With DFT (PBEsol), we obtain for monoclinic Sc4Al3N7 [Cm] a me* of 0.34 m_e.
With rev-vdW-DF2, we obtain for hexagonal MoZrSe4 [P-6m2] (+1% equibiaxial strain in (0001)) a lattice strain perpendicular to the (0001) planes of -0.474 %.
With DFT (PBEsol), we obtain for B1 indium monoantimonide (+1% strain applied along the [111] axis) (remark: doubtful: the k-mesh, or the interpolation on it, may be too coarse) an electronic density of states near the Fermi level (within about 0.2 eV) of 0.614 states/eV per atom and an average Fermi velocity of 10.09 10⁵ m/s.
Calculations on alpha-trisilicon tetranitride [P31c] (-1% equibiaxial strain in (0001)) with GFN1-xTB (tight binding) yield a computed Eg (direct) of 4.966 eV. In experiments on unstrained Si3N4 (P31c), the optical gap is 5.6 eV (powder, diffuse reflectance edge).